First-principles data

According to RPBE, CsCl-type RuGa has an energy of formation of -0.3 eV/atom. In the lab, it shows a formation enthalpy of -70.8 kJ/mol (give or take 0.024, by direct synthesis calorimetry).
At the B3LYP level, cubic NaClO3 shows an energy of formation of -0.6 eV/atom. In experiments on NaClO3 (P213), the formation enthalpy is -365.8 kJ/mol, or -0.7583 eV/atom (cubic).
At the r²SCANh level, Ru3Sn7 (Im-3m) shows an energy of formation of -0.2 eV/atom.
According to LAK, A15 Nb3Al (Pm-3n) has an energy of formation of -0.3 eV/atom. In experiments on Nb3Al (Pm-3n), the formation enthalpy is -77 kJ/mol, or -0.2 eV/atom (powder, 298 K, Knudsen effusion vapour pressure).
At the rev-vdW-DF2 level, Tl2TeI6 (P21/c) shows an energy of formation of -0.4 eV/atom.
According to HSE, CsCl-type CsBr (Pm-3m) has an energy of formation of -1.9 eV/atom. Experimentally, it has a formation enthalpy of -405.4 kJ/mol (cubic, 298 K).
According to r²SCANh, double perovskite Sr2AlNbO6 has an energy of formation of -3.3 eV/atom.
At the MACE-MPA-0 (a learned potential that was trained on PBE), at its own relaxed structure and not DFT's level, MnBr2 (P-3m1) shows an energy of formation of -0.8 eV/atom. Measurements on MnBr2 (P-3m1) find a formation enthalpy of -379 kJ/mol (trigonal, 298 K).
At the HSEsol level, K2CuGa3Se6 (C2/c) shows an energy of formation of -0.9 eV/atom.
According to revPBE+D3, SrAuSi3 (I4mm) has an energy of formation of -0.4 eV/atom.
According to MS2, scheelite HfGeO4 has an energy of formation of -2.7 eV/atom.
At the vdW-DF-cx level, half-Heusler MnPtSn (F-43m) shows an energy of formation of -0.3 eV/atom.